Formula & Space group & System & Functional & Remark & Result & observed \\
\hline
orthorhombic CrVO$_{4}$ & No. 63 & start: r²SCAN & DFT (r²SCAN) & - & r2SCAN mean-field band gap underlying one-shot GW 2.03 eV & - \\
LiPbCl$_{3}$ & No. 63 & - & HSE06 & - & computed E$_{g}$ (direct) 4.92 eV; computed electronic band gap E$_{g}$ with SOC included 4.15 eV & - \\
Cu$_{3}$MoSe$_{4}$ & No. 215 & - & r²SCAN+rVV10 & - & formation enthalpy -0.32 eV atom⁻¹ & - \\
YCo9Si4 & I4/mcm & - & r2SCAN & - & increase in the magnetic moments when the cell volume grows by 1% 0.86 % & - \\
NbAg2 & P6/mmm & (21-30) surface & r2SCAN & - & specific surface energy 1.77 J/m2 & - \\
chalcopyrite MgSiAs$_{2}$ & No. 122 & - & r²SCAN0 & - & computed energy gap 2.62 eV & band gap 1.83 eV \\
VGe$_{2}$(11-20) surface & No. 180 & - & r2SCAN & - & specific surface energy 1.29 J/m2 & - \\
LaPrMn$_{4}$Si$_{4}$ & No. 123 & - & r2SCAN & 4f moments left out & net magnetization 0.00 μ_B/atom & - \\
Li$_{2}$Sn(OH)$_{6}$ & No. 162 & - & r2SCAN & - & formation enthalpy -1.44 eV atom⁻¹ & - \\
Mn3FeSi4 & R3 & (3-1-21) surface & r2SCAN & - & specific surface energy 1.89 J/m2 & - \\
perovskite SrBiO$_{3}$ & - & Li$_{i}$ & r2SCAN & may include the filling of a band & E$_{bind}$ (single Li interstitial) 1.06 eV; voltage on addition of one Li atom 1.06 V & - \\
Na$_{2}$PdSe$_{2}$(021) surface & No. 36 & - & r²SCAN+rVV10 & - & specific surface energy 0.50 J/m2 & - \\
orthorhombic GdVO$_{3}$ & - & - & r²SCAN+U & - & compression modulus 194 GPa & - \\
TaAu4 & I4/mmm & - & r²SCAN, harmonic & - & lowest Γ-point optical phonon frequency (r2SCAN, negative if imaginary) 45 1/cm; ω$_{max}$(Γ) (r2SCAN, no LO-TO splitting) 168 1/cm; r2SCAN minimum phonon frequency ω$_{min}$ over cell-doubling modes (< 0 if imaginary) 22 1/cm; largest-magnitude imaginary frequency in the r2SCAN phonon spectrum (shown as negative, 0 if none) 0 1/cm; maximum phonon frequency (r2SCAN) 168 1/cm; r²SCAN mean phonon frequency 97 1/cm & - \\
CaMn$_{3}$Al$_{9}$ & No. 12 & - & r2SCAN & - & modulus of elasticity in shear 66 GPa; Young modulus 156 GPa & - \\
Cu$_{3}$AsS$_{4}$ & No. 215 & - & r2SCAN & - & formation enthalpy -0.27 eV atom⁻¹ & Cu3AsS4 (Pmn21): formation enthalpy -172.2 kJ/mol (powder, 298 K, EMF) \\
CaPbTe2 & R-3m & - & r²SCAN+rVV10 & - & density ρ 6.26 g/cm^3; decomposition energy (negative if stable) 25 meV per atom; E$_{coh}$ per atom 3.76 eV atom⁻¹ & - \\
Ti$_{2}$NbTl(110) surface & No. 123 & - & r2SCAN & - & workfunction 4.40 eV & - \\
Co & Im-3m & - & r2SCAN & - & maximum local magnetic moment 2.03 μB; magnetization 2.04 T; absolute spin polarisation at the Fermi level 72 %; energy by which FM order is favored over the best competing order 324 meV per magnetic atom & Co (Im-3m): ordered moment 1.7 μB (film, for Co); Co (bcc, Im-3m): saturation magnetisation 0.901 T (1.1 nm film on GaAs(001)) \\
scheelite-type AgTcO$_{4}$ & No. 88 & - & r2SCAN & - & net magnetization 0.00 μ_B/atom & - \\
FePd$_{6}$Bi & No. 225 & - & r2SCAN & - & compression modulus 163 GPa & - \\
cubic NaMgF$_{3}$ & - & - & r²SCAN+rVV10 & - & compression modulus 82 GPa & NaMgF3 (orthorhombic perovskite, Pnma): bulk modulus 81 GPa (powder, XRD equation of state) \\
TiV$_{2}$O$_{6}$ & No. 136 & - & HSE06 & - & maximum local magnetic moment 0.81 μB; magnetization 0.26 T; energy by which FM order is favored over the best competing order 1 meV per magnetic atom & - \\
NaZn$_{2}$GaSe$_{4}$ & No. 121 & - & r²SCAN+rVV10 & - & atomic volume 24.3 Å^3/atom & - \\
Ca$_{2}$CoIrO$_{6}$ & No. 14 & - & HSE06 & - & formation enthalpy -1.82 eV atom⁻¹ & - \\
Na$_{2}$Sn$_{2}$S$_{3}$ & No. 12 & - & r²SCAN+rVV10 & - & density ρ 3.51 g/cm^3; decomposition energy (negative if stable) 60 meV per atom; E$_{coh}$ per atom 3.48 eV atom⁻¹ & - \\
Fe$_{2}$ReAl(111) surface & No. 225 & - & r2SCAN & - & specific surface energy 2.47 J/m2 & - \\
alpha-Ga4GeO8 & C2/m & - & derived from the RPA on the volume (on r²SCAN's orbitals) & - & density (RPA) 5.659 g/cm^3 & - \\
ordered Mg$_{0.5}$Zn$_{0.5}$Te & No. 115 & - & HSE06 & - & computed energy gap 2.55 eV & - \\
Ag$_{2}$GeTeS$_{2}$ & No. 9 & - & r2SCAN & - & density ρ 5.31 g/cm^3; decomposition energy (negative if stable) 50 meV per atom; E$_{coh}$ per atom 3.17 eV atom⁻¹ & - \\
La$_{3}$InO$_{6}$ & No. 36 & - & HSE06 & - & net magnetization 0.00 μ_B/atom & - \\
FeAsS & No. 14 & - & derived from DFT (r²SCAN) & - & r2SCAN mean-field band gap underlying one-shot GW 0.83 eV & - \\